Calculated properties

Within GGA-PBE, chalcostibite CuSbS₂ (Pnma) is found to have a volume of 21.4 Å³ per atom. Experimentally, it has a volume of 20.69 Å³/atom (diffraction).

cubic HgCr₂S₄ (Fd3̄m) was studied in r²SCAN+D4, where its volume equals 19.2 Å³ per atom.

Within r²SCAN+D3, tetragonal MnSn₂ (I4/mcm) is found to have a volume of 20.6 Å³ per atom. In experiments on it, the volume is 19.94 Å³/atom (157 K, diffraction).

Within RPBE, cubic SrB₆ (Pm3̄m) is found to have a volume of 10.8 Å³ per atom.